First-principles data

Nb2CAs MAX phase was studied in optB86b-vdW (remark: without LO-TO splitting), where its highest Γ-point phonon frequency equals 615 1/cm.
Measurements on YbP (Fm-3m) find a C11 of 270.3 GPa (NaCl structure, single crystal, Brillouin scattering) and a C12 of 150.4 GPa (NaCl structure, single crystal, Brillouin scattering). cubic YbP in Fm-3m, cubic was studied in PBE+D3, where its isotropic shear modulus equals 43.8 GPa, its E (polycrystalline average) equals 109 GPa, its Poisson's ratio (polycrystalline average) equals 0.248, its second-order elastic constant C11 equals 193 GPa, its second-order elastic constant C12 equals 11.9 GPa and its second-order elastic constant C13 equals 11.9 GPa.
In experiments on CrSi2 (P6222), the formation enthalpy is -80 kJ/mol (298 K). C40 CrSi2 was studied in SCAN, where its formation energy from the elements equals -0.22 eV/atom.
Experiment gives UB2 (P6/mmm) a formation enthalpy of -0.56807 eV/atom (298 K). hexagonal UB2 in P6/mmm, hexagonal was studied in r2SCAN0, where its formation energy from the elements equals -0.79 eV/atom.
Within DFT (LDA), monoclinic Ti3Nd2BaO10 in P21/m, monoclinic (remark: it relaxed far from the starting structure) is found to have a lattice parameter a of 7.598 Å, a lattice parameter b of 7.509 Å, a lattice parameter c of 14.162 Å and a β angle of 97.53 deg.
In the lab, K2Se (Fm-3m) shows a formation enthalpy of -372.6 kJ/mol. Within r2SCAN-L, antifluorite K2Se in Fm-3m is found to have a formation energy from the elements of -1.24 eV/atom.
When Hg3Se2Br2 (C2/m) is measured, the volume is 28.79 Å³/atom (diffraction). Within DFT-PBEsol, monoclinic Hg3Se2Br2 in C2/m, monoclinic is found to have a mean atomic volume of 28.8 Å^3/atom.
When NiNaO2 (C2/m) is measured, the volume is 9.98 Å³/atom (diffraction). O'3-NiNaO2 in C2/m, monoclinic was studied in r2SCANh, where its mean atomic volume equals 9.7 Å^3/atom.
As measured, MoF5 (C2/m) has a volume of 14.65 Å³/atom (diffraction). monoclinic MoF5 in C2/m, monoclinic was studied in HSEsol (remark: it relaxed far from the starting structure), where its mean atomic volume equals 18.4 Å^3/atom.
Experimentally, Ca(OH)2 (P-3m1) has a bulk modulus of 33 GPa. Within vdW-DF2, Reuss's bound, as under hydrostatic pressure, Ca(OH)2 in P-3m1 is found to have an incompressibility of 28 GPa.
When TlSbS2 (P-1) is measured, the smallest direct gap is 1.69 eV (300 K, reflectivity). Within DD-RSH-CAM with spin-orbit coupling, weissbergite (TlSbS2) (structure from r2SCAN with the rVV10 vdW correction) is found to have a calculated Eg (direct) of 1.85 eV.
In the lab, Rb2In2Te6O16 (P-1) shows a volume of 17.27 Å³/atom (298 K, diffraction). Within DFT-PBE, triclinic Rb2In2Te6O16 in P-1, triclinic is found to have a mean atomic volume of 18.6 Å^3/atom.
Experimentally, Mo3Bi2O12 (P21/c) has a band gap of 2.88 eV. alpha-Mo3Bi2O12 was studied in DFT-HSE06, where its calculated Eg (direct) equals 4.02 eV.
In experiments on MoBaO4 (I41/a), the bulk modulus is 56 GPa (scheelite, high-pressure synchrotron powder X-ray diffraction). Within rVV10, under hydrostatic pressure, scheelite-type MoBaO4 is found to have an incompressibility of 66 GPa.
Measurements on ZnSO4·7H2O (P212121) find a formation enthalpy of -3077 kJ/mol for ZnSO4(H2O)7 (orthorhombic). orthorhombic ZnSO4·7H2O in P212121, orthorhombic was studied in MS2, where its formation energy from the elements equals -1.09 eV/atom.
As measured, TaGa3Ca3Si2O14 (P321) has a static permittivity of 17.2 (langasite type, single crystal, along a, 290 K). trigonal TaGa3Ca3Si2O14 in P321, trigonal was studied in r2SCANh, where its static dielectric constant κ equals 22.6.